First-principles data

vdW-DF run on thortveitite-type Sc₂Ge₂O₇ (C2/m, #12) finished: cell volume per atom = 13.3 A^3/atom
LAK run on SnGe₃ (tin germanide) (I-42d, #122) finished: cell volume per atom = 27.3 A^3/atom
GGA-PBEsol run on Hf₅Al₂N₃ (hafnium aluminum nitride) (R-3m, #166), +0.5% uniaxial strain along [11-20] finished: cell volume per atom = 14.6 A^3/atom
SevenNet-l3i5 (machine-learned potential) run on MoWCoNi₂Si₄ (C2, #5), C2 order with 0% unlike pairs finished: cell volume per atom = 14.1 A^3/atom
SevenNet-0 (machine-learned potential) run on Sc4TeS2 (Cmcm), +1% biaxial strain in the (010) plane finished: cell volume per atom = 20.5 A^3/atom
GGA-PBEsol run on BeCu₂PbTe₄ (beryllium copper lead telluride) (Fmm2, #42) finished: cell volume per atom = 27.0 A^3/atom
PET-OMat-S (machine-learned potential) run on NpNi2 (R-3m) (remark: doubtful) finished: cell volume per atom = 14.4 A^3/atom [experimental value: NpNi2 (Fd-3m): volume 14.90 Å³/atom (diffraction)]
r²SCAN run on SnGe₆Se₃S₂Te₂ (Imm2, #44) finished: cell volume per atom = 24.8 A^3/atom
optB88-vdW run on 1T-NbTe2 (P-3m1) finished: cell volume per atom = 28.7 A^3/atom [experimental value: NbTe2 (C2/m): volume 26.20 Å³/atom (diffraction)]
r²SCAN run on Au-Pd-Sn compound AuPdSn₄ (I-4m2, #119) finished: cell volume per atom = 23.3 A^3/atom
optPBE-vdW run on Nb3Si5C8 (P3m1), at 9 GPa finished: cell volume per atom = 11.6 A^3/atom
r2SCAN0 run on SrHfTeO6 (P312) finished: cell volume per atom = 14.4 A^3/atom
r²SCAN run on SrZn5Te6 (C2/m) finished: cell volume per atom = 27.5 A^3/atom
HSE06+D3 run on IF₃ (P-1, #2) finished: cell volume per atom = 18.4 A^3/atom
HSE run on chalcopyrite ZnSiAs₂ (I-42d, #122) finished: cell volume per atom = 21.6 A^3/atom
PET-OMat-S (machine-learned potential) run on TiZrO₄ (titanium zirconium oxide) (C2/m, #12), +1.5% uniaxial strain along [001] finished: cell volume per atom = 13.7 A^3/atom
GGA-PBEsol run on Cs₂SnGeI₆ (R3m, #160), -1% uniaxial strain along [11-20] finished: cell volume per atom = 42.8 A^3/atom
PET-OMAD-S+D3(BJ) (machine-learned potential) run on C₆H₇N₃OS (P2₁/c, #14), at 1 GPa finished: cell volume per atom = 9.3 A^3/atom [experimental value: C6H7N3OS (P21/c) at ambient pressure: volume 10.88 Å³/atom (293 K, diffraction)]
r²SCAN run on Mn₇CuO₈ (manganese copper oxide) (P4/mmm, #123) (remark: not the ground state) finished: cell volume per atom = 10.7 A^3/atom
r²SCAN run on ZrTiTa₂V₄Ge₄ (Pmm2, #25) finished: cell volume per atom = 15.5 A^3/atom
HSE run on Zn-Al-Ga compound Zn₈AlGa (C2/m, #12), -1.5% biaxial strain in the (001) plane (remark: doubtful: it relaxed to a cell whose proportions differ from the given one's by over 8%) finished: cell volume per atom = 15.4 A^3/atom
r²SCAN run on Mn-Fe-Pd compound Mn₂Fe₂Pd₃ (Imm2, #44) (remark: doubtful: it relaxed to a cell whose proportions differ from the given one's by over 8%) finished: cell volume per atom = 14.2 A^3/atom
HSE06+D3 run on Bi₃SbSeTe₅ (R3m, #160), at 2 GPa finished: cell volume per atom = 31.1 A^3/atom
PET-OMat-S (machine-learned potential) run on MgCdHg4S6 (Cm), +0.8% uniaxial strain along [100] finished: cell volume per atom = 26.2 A^3/atom